PBEsol run on WZ AlAs, substitutional oxygen impurity at the arsenic site, substitution level 1/24 finished: a = 3.969 angstrom, unit-cell edge length c = 6.521 angstrom, mean distance between the dopant and its 4 nearest neighbours = 2.074 angstrom, atomic volume change ΔΩ/Ω_0 = -2.589 %
LDA run on 2H-MoTe₂ finished: volume per atom = 24.1 Å³ per atom; vs observed: volume = 24.96 Å³/atom (diffraction)
PET-MAD-S 1.6 (machine-learned potential) run on InGaTe₂ (R3̄m), substitutional lead impurity at the indium site, substitution level 1/13 finished: substitution energy = 0.01 eV
PBEsol run on MoB₂, (112̄0)-oriented film, ~11 Å thick, outermost Mo replaced by Nb finished: work function Φ = 4.84 eV
PET-OMat-S (machine-learned potential) run on NaSmS₂ (R3̄m) finished: volume per atom = 24.1 Å³ per atom
PBE run on Mg₂CdZn₃O₆ (P3m1), substitutional nitrogen impurity at the oxygen site (site 3 of 6), substitution level 1/18 finished: substitution energy = 5.65 eV
r2SCAN+D3(BJ) run on LiI (Fm3̄m), (110)-oriented surface, 17.0 Å slab (remark: doubtful: it includes the strain energy of another functional's geometry) finished: surface formation energy = 0.32 J/m²
LDA run on Hf₃ZrO₈ (P4̄2m) finished: computed largest E_g near the Fermi energy = 4.318 eV, computed energy gap between occupied and unoccupied states = 4.318 eV
PBEsol run on SnGe₃ (C2/m), (001)-oriented surface, H-terminated 7.1 Å slab finished: CBM depth below vacuum = 3.76 eV
WC run on ilmenite-type MgSnO3 (R-3) finished: conduction-band effective mass = 0.28 m₀
PBE run on HfPtSi₂ (Pmc2₁), substitutional gold impurity at the platinum site, doped with 25% gold, biaxially strained by -1.2% in the ordered crystal's own (010) plane (remark: doubtful: the average over energy may be far from the value at the Fermi level itself, and can even change the other way) finished: mean density of states in a window of roughly ±0.4 eV centred on E_F = 0.471 states/eV per atom
r2SCAN+D3(BJ) run on Bi₃SbS₂Te₄ (Cm) finished: volume per atom = 31.3 Å³ per atom
r2SCAN run on 1:2 ordered perovskite Ba₃MgNb₂O₉, neutral barium vacancy defect (site 1 of 2), 30-site supercell finished: mean radial shift ⟨Δr⟩ of the defect's first neighbours (negative if inward) = 0.022 angstrom, maximum atomic displacement in the host lattice = 0.065 angstrom
PBEsol+D3(BJ) run on PbSnO₃ (Cmcm), neutral tin vacancy defect, 30-atom cell, chemical potentials of the pure elements (remark: doubtful: it includes the strain energy of another functional's geometry) finished: E_form = 8.37 eV
MACE-MPA-0 (machine-learned potential) run on NaLiY₂Se₄ (C2/m), (010)-oriented surface, 6.1 Å slab finished: surface formation energy = 0.78 J/m²
PBE run on Zn₅S₄Te (I4̄m2), (100)-oriented surface, 5.9 Å slab finished: ionization potential = 5.00 eV
WC run on PtPdCo2 (Pmmm), (110) surface, 6.5 Å film finished: net magnetic moment μ = 1.19 μB per atom
PET-OMat-S (machine-learned potential) run on Y₃Hf₃CoHg₂ (Amm2), neutral cobalt-on-mercury antisite defect, 27-atom cell, chemical potentials of the pure elements finished: E_form = 0.55 eV
PET-MAD-S 1.6 (machine-learned potential) run on BaTlSiH (P3m1), (112̄0)-oriented surface, 6.8 Å slab finished: surface formation energy = 0.70 J/m²
r2SCAN run on TaCo2 (R-3m), under +1% of biaxial strain in the (111) plane finished: mean density of states in a window of roughly ±0.4 eV centred on E_F = 0.996 states/eV per atom, spin polarization P close to the Fermi level = 4.02 %, highest spin magnetic moment among all atomic sites = 1.510 Bohr magnetons
PBEsol run on rock-salt KCl (Fm-3m), (001) surface, 12.4 Å film finished: surface formation energy = 0.13 J/m²; vs observed: surface energy = 0.11 J/m² ((001) face, extrapolated to 0 K, cleavage or contact angle)
HSE06@PBE run on NaLaO₂, (110)-oriented film, ~8 Å thick, outermost La replaced by Lu finished: computed smallest direct gap = 3.588 eV
BLYP run on TaVC2 (R-3m), (11-20) surface, 9.2 Å film finished: work function Φ = 3.59 eV
WC run on Ga₂AlP₃ (C222) finished: computed largest E_g near the Fermi energy = 1.490 eV, computed energy gap between occupied and unoccupied states = 1.490 eV